DFT results

PBEsol predicts that HfS2 in Pnma has an atomic volume of 17 Å³ per atom.
LDA gives GeSi4C in P3m1 an atomic volume of 16 Å³ per atom.
r2SCAN predicts that Zr3Co2Cu in Cmmm has an atomic volume of 16 Å³ per atom.
PBEsol gives BeZn3SSe3 in Cm an atomic volume of 20 Å³ per atom.
rev-vdW-DF2 predicts that CuO2F in C222_1 (-2% biaxial strain in the (001) plane) has an atomic volume of 11 Å³ per atom.
optPBE-vdW gives Mn2Co4AlSn in R-3m an atomic volume of 13 Å³ per atom.
PET-OMat-S+D3(BJ) (machine-learned potential) gives C4H8N2O2Se in P-1 (at 4.5 GPa) an atomic volume of 8 Å³ per atom.
SevenNet-l3i5 (machine-learned potential) predicts that AuScTe2 in I-42d has an atomic volume of 34 Å³ per atom.
MACE-MPA-0 (machine-learned potential) gives Cu2GeSn3O6 in Cm an atomic volume of 16 Å³ per atom.
HSE06+D3(BJ) gives TaTe2 in Pa-3 an atomic volume of 25 Å³ per atom. Experimentally, TaTe2 (C2/m) has a volume of 26.32 Å³/atom (diffraction).
SCAN predicts that TiCoPtAl in F-43m has an atomic volume of 14 Å³ per atom.
HSE06 gives CaCo2Sn2 in I4/mmm an atomic volume of 20 Å³ per atom.
r2SCAN gives PtPd3Ni2Si3 in Amm2 (-0.75% biaxial strain in the (001) plane) an atomic volume of 13 Å³ per atom.
PBEsol gives MgCu2GeTe4 in Pmm2 an atomic volume of 28 Å³ per atom.
r2SCAN predicts that Ca2Pt6Si in C2/m has an atomic volume of 18 Å³ per atom.
rev-vdW-DF2 gives AlTeF in P-1 an atomic volume of 23 Å³ per atom.